1. tetragonal InGaAl2Sb4 in P-4m2, #115: r2SCAN speed of sound (shear waves, polycrystal) 2.468 km/s, Debye temperature from elastic constants 260.9 K
2. orthorhombic VAsCl in Amm2, #38, under biaxial strain of -1.5% in the (100) plane: rVV10 (remark: doubtful) largest atomic spin magnetic moment 0.743 μB
3. Ge3Sn in P3m1: MACE-MPA-0 (machine-learned potential) atomic volume 26.2 Å^3/atom
4. Sc2CS in P3m1: HSEsol theoretical direct band gap 2.119 eV
5. trigonal Sn3Ge5 in P3m1, #156, uniaxially strained by +1% along [1-100]: PET-OMat-S+D3(BJ) (machine-learned potential) E_strain 0.617 meV/atom, axial stress under uniaxial loading (tensile positive) 0.733 GPa
6. GaInO3 in R3: PET-MAD-S 1.6 (machine-learned potential) atomic volume 11.5 Å^3/atom; vs measured: GaInO3 (P63/mmc): volume 11.42 Å³/atom (diffraction)
7. RhCo in P-6m2: vdW-DF frequency of the lowest Γ-point optical mode (negative values denote imaginary frequencies) 139.2 cm-1
8. cubic magnesium telluride in F-43m, #216: revPBE+D3(BJ) GH 10.71 GPa, Hill Young's modulus EH 29.45 GPa, elastic tensor component C11 47.12 GPa, elastic tensor component C12 35.19 GPa, elastic tensor component C44 15.85 GPa
9. tetragonal Mo3Co in P4/mmm, #123: EAM (force field) elastic tensor component C44 103.1 GPa, polycrystalline Poisson's ratio ν (Hill average) 0.289, longitudinal wave speed cL in a polycrystal 5.857 km/s, speed of sound (shear waves, polycrystal) 3.191 km/s, Debye temperature from elastic constants 430.8 K
10. KBiHf2O6 in Pmm2, +3% uniaxial strain along [100]: PBEsol atomic volume 14.1 Å^3/atom
11. trigonal InGa2N3 in P3m1, #156: PBEsol theoretical band gap 0.46 eV
12. tetragonal Sr6CN2Te in P4/mmm, #123, pressurized to 3 GPa: PBE atomic volume 25.2 Å^3/atom
13. tetragonal GeSc2Te4 in I-4m2, #119, pressurized to 3 GPa: PBEsol atomic volume 26.6 Å^3/atom
14. PbAl2ZrO6 in P4/mmm: MACE-MPA-0+D3(BJ) (machine-learned potential) elastic tensor component C44 132.4 GPa
15. cubic TaNb3 in Fm-3m, #225: PBE DOS near EF (about ±0.2 eV) 1.511 states/eV per atom, average Fermi velocity 5.177 10⁵ m/s
16. tetragonal Pb2Pd in I4/mmm, #139: PBE+D3(BJ) D_calc 12.21 g/cm3, average nearest-neighbor distance ⟨dNN⟩ 2.964 angstrom, lattice constant a 3.405 angstrom, lattice parameter c 12.22 angstrom, avg. NN distance at the Pb site (4 neighbors) 2.964 angstrom
17. monoclinic PtSn3S5Se3 in Pm, #6: PBE+D3(BJ) ΔHf -0.45 eV/atom
18. trigonal In2CS in P3m1, #156, under biaxial strain of +2% in the (0001) plane: PBEsol atomic volume 21.2 Å^3/atom
19. trigonal MgNiO2 in P3m1, #156: SevenNet-0 (machine-learned potential) (remark: without LO-TO splitting) highest-frequency Γ mode without LO–TO splitting 506 cm-1
20. MgCd2SSe2 in Imm2, -1.2% biaxial strain in the (001) plane: PET-OMAD-S (machine-learned potential) atomic volume 26.0 Å^3/atom
21. rhombohedral MgInAlO4 in R3m, #160, +1.5% strain along the [0001] axis, no transverse cell relaxation: mBJ theoretical direct band gap 4.694 eV
22. rhombohedral Ru2RhNiAl4 in R-3m, #166, uniaxially strained by -2% along [0001]: SCAN DOS near EF (about ±0.2 eV) 0.175 states/eV per atom
23. monoclinic palladium(II) bromide in C2/c, #15, under +1.2% shear between [001] and [010]: PBE0@PBE theoretical direct band gap 2.962 eV
24. TaVSe5 in I4mm: PBEsol magnetic moment 0.03 Bohr magnetons per atom
25. monoclinic HfTa2NbC4 in Cm, #8: LDA (remark: doubtful: it includes the strain energy of another functional's geometry) ΔHf -0.77 eV/atom
26. trigonal Cd2SeTe in P3m1, #156, +3% (0001) biaxial strain, out-of-plane dimension fixed: PBEsol (remark: without LO-TO splitting) highest-frequency Γ mode without LO–TO splitting 163 cm-1
27. orthorhombic GdCoGa4 in Cmcm, #63: PBE+U atomic volume 17.5 Å^3/atom
28. rhombohedral zinc silicon nitride in R3m, #160, pressurized to 6 GPa: PBEsol+D3 atomic volume 10.0 Å^3/atom
29. YGaN2 in P4/mmm: PBE GH 98.63 GPa, Hill Young's modulus EH 243.5 GPa, elastic tensor component C11 303.4 GPa, elastic tensor component C12 55.51 GPa, elastic tensor component C13 97.09 GPa, elastic tensor component C33 268.9 GPa
30. rhombohedral Cr7PtO12 in R-3, #148: r2SCAN theoretical k-mesh bandgap (can be wider than the actual bandgap, values under 0.1 eV given as 0) 0.00 eV
31. cubic diamond (carbon): r2SCAN bulk modulus 450 GPa; vs measured: bulk modulus 443 GPa (diamond)
32. monoclinic MgZn5O6 in Cm, #8, under biaxial strain of -2.25% in the (001) plane: PBEsol harmonic mean of the directional hole effective masses 0.633 mₑ, E_strain 6.109 meV/atom, direction-averaged in-plane stress σip (positive for tension) -3.658 GPa